First-principles data

RbBSe3 in P21/c, +0.8% biaxial strain in the (100) plane / r²SCAN / hole effective mass (harmonic mean over directions) 1.264 mₑ / strain energy 0.449 meV atom⁻¹ / ⟨σ_∥⟩ (tension positive) 0.345 GPa
Li2ZrMoO6 in R3 / GGA-PBEsol (remark: doubtful) / electron effective mass 1.47 mₑ
orthorhombic Ag2CuSn in No. 25, -0.5% [001] uniaxial strain / DFT-LDA / DOS within ~0.2 eV of E_F 0.254 states/eV per atom
monoclinic MoReC2Se2 in No. 10 / DFT-LDA / DOS within ~0.2 eV of E_F 0.382 states/eV per atom
Mg4SiGe in P4/mmm, +3% uniaxial strain along [100], other dimensions held / PET-MAD-S 1.6+D3(BJ) (machine-learned potential) / strain energy 6.872 meV atom⁻¹ / uniaxial stress (+ tensile, − compressive) 3.413 GPa
orthorhombic InI in No. 63, +1.6% [010] uniaxial strain / r²SCAN / calculated E_g^dir 1.664 eV
monoclinic NiFe in No. 12, biaxially strained by +0.75% in the (001) plane / GGA-PBEsol / longest Fe bond length in the first coordination shell 2.554 Å / out-of-plane strain normal to (001) -0.726 %
monoclinic Cu2ScAlO4 in No. 12 / SevenNet-l3i5 (machine-learned potential) / G_Hill 53.79 GPa / aggregate Young's modulus Y (VRH) 143.9 GPa
tetragonal TmZrSb in No. 139, +2.4% [110] uniaxial strain / PET-OMat-S (machine-learned potential) / average volume per atom 25.1 A^3/atom
willemite-II Si3N4 / PBE+D3(BJ) (remark: doubtful) / hole effective mass (harmonic mean over directions) 1.353 mₑ
VSSe, nanosheet, lattice fixed to that of MoSSe / DFT-LDA / DOS within ~0.2 eV of E_F 0.876 states/eV per atom / spin polarization near E_F -5.55 % / maximum site-projected spin moment 0.409 μB
TaNbO5 in I4mm / GGA-PBE / enthalpy of formation -2.67 eV per atom
monoclinic KLa2TaO6 in No. 14 / MACE-MPA-0 (machine-learned potential) (remark: doubtful) / lowest q = 0 optical phonon frequency ν_opt (minus sign if imaginary) -28.60 cm^-1
monoclinic As5SbSe4Te5 in No. 8 / MACE-MPA-0 (machine-learned potential) (remark: without LO-TO splitting) / highest Γ-point phonon frequency 218 cm^-1
BaPbO3 in Imma, started as C2/m / GGA-PBE / average volume per atom 17.0 A^3/atom [experiment: volume 15.44 Å³/atom (diffraction)]
cubic La2RuAlO6 in No. 225 / WC / magnetic moment 0.07 μB/atom